r2SCAN+rVV10 gives ZrSnTe10 (No. 38) (at 6 GPa) a cell length a of 12.33 Å, a cell parameter along the b axis of 3.942 Å, a c lattice constant of 14.39 Å, a theoretical density of 7.056 g/cc, a mean nearest-neighbour distance of 2.943 Å and a shortest center-to-vertex distance in the Te coordination polyhedron of 2.899 Å.

hybrid DFT (HSE06) predicts that Ag5PO4F2 (No. 38) has a cell length a of 6.810 Å, a cell parameter along the b axis of 9.184 Å, a c lattice constant of 5.582 Å, a theoretical density of 6.395 g/cc, a mean nearest-neighbour distance of 1.994 Å and a shortest center-to-vertex distance in the F coordination polyhedron of 2.324 Å.

hybrid DFT (HSE06) predicts that LiAlSe2 (lithium aluminum selenide) (No. 43) (remark: doubtful: a label or description may not fit the structure that was computed) has a cell length a of 8.296 Å and a cell parameter along the b axis of 8.294 Å.

DFT (r2SCAN) gives MoRu2 (No. 12) (+3% uniaxial strain along [100]) a cell length a of 10.27 Å, a cell parameter along the b axis of 2.710 Å, a c lattice constant of 6.413 Å, a theoretical density of 11.46 g/cc, a mean nearest-neighbour distance of 2.657 Å and a shortest center-to-vertex distance in the Ru coordination polyhedron of 2.640 Å.

DFT (r2SCAN) gives B1 yttrium monoselenide a cell length a of 5.759 Å, a theoretical density of 5.837 g/cc, a mean nearest-neighbour distance of 2.880 Å, a shortest center-to-vertex distance in the Se coordination polyhedron of 2.880 Å and a longest Se–X distance (X = first-shell neighbor) of 2.880 Å. Experiment gives YSe (Fm-3m) a = 5.701 Å (powder X-ray diffraction).

HSE06+D3 predicts that C26H8Br2F14N2O4 (No. 2) (at 0.5 GPa) has a cell length a of 5.281 Å, a cell parameter along the b axis of 10.95 Å, a c lattice constant of 11.30 Å, a theoretical density of 2.213 g/cc, a mean nearest-neighbour distance of 1.287 Å and a shortest center-to-vertex distance in the Br coordination polyhedron of 1.881 Å.

DFT (r2SCAN) predicts that Ge2Si7C3 (Cm) has a cell length a of 13.21 Å, a cell parameter along the b axis of 3.447 Å, a c lattice constant of 8.238 Å, a theoretical density of 3.469 g/cc, a mean nearest-neighbour distance of 2.033 Å and a lattice angle β of the conventional cell of 105.2 °.

r2SCAN+D3(BJ) predicts that HfSnS4 (No. 164) has a cell length a of 3.639 Å, a c lattice constant of 23.63 Å, a theoretical density of 5.214 g/cc and a mean nearest-neighbour distance of 2.551 Å.

DFT (PBEsol) predicts that Sr2WTiO6 (No. 12) (-0.8% uniaxial strain along [100]) has a cell length a of 9.646 Å, a cell parameter along the b axis of 5.569 Å, a c lattice constant of 5.548 Å, a theoretical density of 6.904 g/cc, a mean nearest-neighbour distance of 2.113 Å and a shortest center-to-vertex distance in the O coordination polyhedron of 1.954 Å.

r2SCAN+D3(BJ) gives CdClI (No. 2) (Cm order with 58% unlike pairs) a cell length a of 4.089 Å, a cell parameter along the b axis of 6.900 Å, a c lattice constant of 8.174 Å, a theoretical density of 4.807 g/cc and a mean nearest-neighbour distance of 2.759 Å.

DFT (r2SCAN) predicts that Ni2Ge3Si (No. 39) (at 4.5 GPa) has a cell length a of 5.603 Å, a cell parameter along the b axis of 10.62 Å, a c lattice constant of 5.599 Å, a theoretical density of 7.246 g/cc, a mean nearest-neighbour distance of 2.414 Å and a shortest center-to-vertex distance in the Ge coordination polyhedron of 2.414 Å.

DFT (r2SCAN) predicts that Mg2PbZnTe4 (No. 6) (+0.5% uniaxial strain along [100]) has a cell length a of 7.652 Å, a cell parameter along the b axis of 4.525 Å, a c lattice constant of 8.709 Å, a theoretical density of 5.051 g/cc, a mean nearest-neighbour distance of 2.755 Å and a shortest center-to-vertex distance in the Mg coordination polyhedron of 2.784 Å.

DFT (PBEsol) gives CoAg7 (No. 139) a cell length a of 5.662 Å, a c lattice constant of 7.987 Å, a theoretical density of 10.56 g/cc and a mean nearest-neighbour distance of 2.827 Å.

DFT (r2SCAN) predicts that Au6Al (R-3) (at 20 GPa) has a cell length a of 11.60 Å, a c lattice constant of 2.812 Å, a theoretical density of 18.39 g/cc, a mean nearest-neighbour distance of 2.567 Å, a shortest center-to-vertex distance in the Au coordination polyhedron of 2.567 Å and a longest Au–X distance (X = first-shell neighbor) of 2.896 Å.

hybrid DFT (HSE06) predicts that Pb2ScBiO6 (R-3) has a cell length a of 5.852 Å, a c lattice constant of 14.25 Å, a theoretical density of 9.007 g/cc and a mean nearest-neighbour distance of 2.184 Å.

DFT (r2SCAN) gives KHf2PbO6 (No. 15) a cell length a of 12.25 Å, a cell parameter along the b axis of 9.758 Å, a c lattice constant of 6.033 Å, a theoretical density of 6.668 g/cc, a mean nearest-neighbour distance of 2.091 Å and a lattice angle β of the conventional cell of 104.9 °.

DFT (PBEsol) gives KNaAl2Ge2 (P4mm) (at 4 GPa) a cell length a of 4.125 Å, a c lattice constant of 7.440 Å, a theoretical density of 3.427 g/cc, a mean nearest-neighbour distance of 2.760 Å, a shortest center-to-vertex distance in the Al coordination polyhedron of 2.580 Å and a longest Al–X distance (X = first-shell neighbor) of 2.582 Å.

DFT (r2SCAN) predicts that RbKSc2P2O (No. 107) has a cell length a of 4.329 Å, a c lattice constant of 17.10 Å, a theoretical density of 3.031 g/cc and a mean nearest-neighbour distance of 2.592 Å.

DFT (r2SCAN) gives MgVF6 (No. 148) a cell length a of 5.064 Å, a c lattice constant of 13.30 Å, a theoretical density of 3.190 g/cc and a mean nearest-neighbour distance of 1.863 Å.

DFT (r2SCAN) gives Ta3W3Mo2 (No. 71) (+1.2% uniaxial strain along [001]) a cell length a of 3.198 Å, a cell parameter along the b axis of 4.529 Å, a c lattice constant of 18.31 Å, a theoretical density of 16.11 g/cc, a mean nearest-neighbour distance of 2.740 Å and a shortest center-to-vertex distance in the Ta coordination polyhedron of 2.772 Å.

DFT (r2SCAN) predicts that CeCu2Si2 (No. 139) (at 12 GPa) has a cell length a of 3.955 Å, a c lattice constant of 9.505 Å, a theoretical density of 7.223 g/cc, a mean nearest-neighbour distance of 2.454 Å, a shortest center-to-vertex distance in the Cu coordination polyhedron of 2.328 Å and a longest Cu–X distance (X = first-shell neighbor) of 2.328 Å. Measurements on CeCu2Si2 (I4/mmm) at ambient pressure find a = 4.1, c = 9.91 Å (X-ray powder diffraction).

DFT (r2SCAN) gives VCrB2 (No. 38) (+2.25% biaxial strain in the (001) plane) a cell length a of 2.993 Å, a cell parameter along the b axis of 3.041 Å, a c lattice constant of 7.821 Å, a theoretical density of 5.812 g/cc, a mean nearest-neighbour distance of 2.014 Å and a shortest center-to-vertex distance in the Cr coordination polyhedron of 2.227 Å.

hybrid DFT (HSE06) predicts that Cs2RbTl3I6 (No. 12) has a cell length a of 9.069 Å, a cell parameter along the b axis of 15.70 Å, a c lattice constant of 9.069 Å, a theoretical density of 4.709 g/cc, a mean nearest-neighbour distance of 3.627 Å and a lattice angle β of the conventional cell of 109.5 °.

DFT (r2SCAN) predicts that Ti5Co6Cu (No. 71) (-3% uniaxial strain along [001]) has a cell length a of 4.061 Å, a cell parameter along the b axis of 6.236 Å, a c lattice constant of 11.68 Å, a theoretical density of 7.370 g/cc, a mean nearest-neighbour distance of 2.454 Å and a shortest center-to-vertex distance in the Ti coordination polyhedron of 2.433 Å.